First-principles data

SevenNet-l3i5 (machine-learned potential) gives Ag2TaNbO6 (C2) a volume per atom of 16.9 A^3/atom.

TPSS gives orthorhombic ordered NbAs0.5P0.5 (Imm2) (under uniaxial strain of +1% in the [100] direction, other dimensions fixed) (remark: doubtful) an average DOS within approximately ±0.2 eV of the Fermi level of 0.176 states/eV per atom.

WC predicts that hexagonal S2SnZn (P-6m2) has a CBM effective mass of 0.86 m_e.

SCAN gives cubic Cd2Pt (Fm-3m) a calculated bandgap of 0.00 eV.

Experimentally, AlN (hexagonal, P63mc) has a formation enthalpy of -78.47 kcal/mol. r2SCAN meta-GGA predicts that layered hexagonal AlN (P63/mmc) (initially P63/mmc) has a heat of formation of -1.49 eV/atom.

DFT (PBEsol) gives SnPN3 (Amm2) a volume per atom of 13.8 A^3/atom.

DFT (PBE) gives rhombohedral Bi2Mo3Zr3 (R32) (under biaxial strain of -2% in the (0001) plane) a lattice parameter a of 7.508 Å, a c-axis lattice parameter of 9.640 Å, a mass density of 10.37 g/cc, an average nearest-neighbor distance of 2.768 Å, a minimum distance from Bi to its nearest neighbors of 2.975 Å and a maximum first-shell bond length around bismuth of 3.038 Å.

GFN1-xTB (tight binding) gives Si6CGe5 (P3m1) (-3% biaxial strain in the (0001) plane) a calculated bandgap of 0.00 eV.

As measured, unstrained SZn (zincblende, F-43m) has an electron mass of 0.3 m_e (298 K). DFT-LDA predicts that zinc-blende SZn (under biaxial strain of +1.6% in the (001) plane) has a CBM effective mass of 0.17 m_e.

rSCAN gives monoclinic GeHfO4 (P2/c) (remark: doubtful: it includes the strain energy of another functional's geometry) a heat of formation of -2.86 eV/atom.

In experiments on AuBr (I41/amd), the volume is 27.85 Å³/atom (diffraction). r2SCAN meta-GGA gives cubic AuBr (F-43m) a volume per atom of 30.0 A^3/atom.

DFT (PBE) predicts that rhombohedral ordered Mg0.4Zn0.6O (R3m) (P = 2 GPa) has a CBM effective mass of 0.23 m_e.